[r2SCAN+rVV10] hexagonal molybdenum(IV) telluride: lattice constant a = 3.542 Å, lattice constant c = 14.18 Å, density = 7.568 g/cm³, mean distance to the nearest neighbour = 2.721 Å, shortest distance from Mo to another atom = 2.721 Å [experiment: a = 3.52, c = 13.91 Å (single crystal, 100 K, single-crystal X-ray diffraction), density = 7.7 g/cm³]
[WC] monoclinic Ag2PbBr4 in C2/m: computed smallest direct gap = 2.436 eV